DFT results

Q: What does r2SCAN meta-GGA give for orthorhombic InAlAsSb (Pmm2, no. 25) (using the InAlPSb cell parameters)?
A: The calculated bandgap energy is 0.00 eV.

Q: What does RPBE give for a 2D sheet of PbO (using the SnO cell parameters)?
A: The CBM depth below vacuum is 1.77 eV.

As measured, LaNiO3 (R-3c) at ambient pressure has a volume of 11.25 Å³/atom (diffraction).
Q: What does CHGNet 0.3.0 (machine-learned potential) give for cubic LaNiO3 (Pm-3m, no. 221) (P = 2 GPa)?
A: The volume is 11.4 Å³ per atom.

Task: estimate the PBE0@PBE result for a sheet of Bi4S3Se3.
Answer: calculated bandgap energy 2.12 eV

In the lab, CsI (Pm-3m) shows a static permittivity of 6.49 (temperature doubtful, printed as about 20 K).
Task: estimate the GGA-PBE result for cubic CsI.
Answer: εs 9.3

Q: What does GGA-PBE give for TiRuIr2O8 (Pmmm) (+1% biaxial strain in the (001) plane)?
A: The DOS near EF (about ±0.4 eV) is 0.530 states/eV per atom, the strain energy is 3.995 meV/atom and the average of the two in-plane principal stresses (tension taken as positive) is 5.893 GPa.

Experimentally, AgSbO3 (Fd-3m) has an optical gap of 2.3 eV (at room temperature, by spectroscopic ellipsometry, on a polished pressed pellet).
Task: estimate the HSE06 hybrid DFT result for rhombohedral AgSbO3 (R-3, no. 148) (using the KSbO3 cell parameters).
Answer: calculated smallest direct gap 1.927 eV

Task: estimate the GGA-PBEsol result for rhombohedral CoNi2Cu2 (R-3m, no. 166) ((0001)-plane biaxial strain: -1%).
Answer: DOS near EF (about ±0.2 eV) 0.949 states/eV per atom, spin polarization near the Fermi level -63.75 %, maximum atom-resolved spin moment 1.637 μ_B, strain energy 3.080 meV/atom and average of the two in-plane principal stresses (tension taken as positive) -4.570 GPa

Task: estimate the PET-MAD-S 1.6 (machine-learned potential) result for tetragonal ordered Sn0.125Si0.375Ge0.5 (P-4m2, no. 115) (-1.6% uniaxial deformation along [001]).
Answer: minimum optical phonon frequency ω_min at the Γ point (imaginary modes negative) 59.44 cm-1

Q: What does GGA-PBEsol give for orthorhombic TiVSi2 (Pmmm, no. 47)?
A: The DOS near EF (about ±0.2 eV) is 0.686 states/eV per atom and the Fermi velocity averaged over the Fermi surface is 3.688 10⁵ m/s.

Task: estimate the r2SCAN meta-GGA result for trigonal Mg3Zn3S5Se (P3m1, no. 156).
Answer: hole effective mass mh* harmonically averaged over directions 0.475 mₑ

Q: What does PET-OMAD-S (machine-learned potential) give for orthorhombic ordered GeS0.25Se0.75 (Pmmm, no. 47)?
A: The volume is 20.9 Å³ per atom.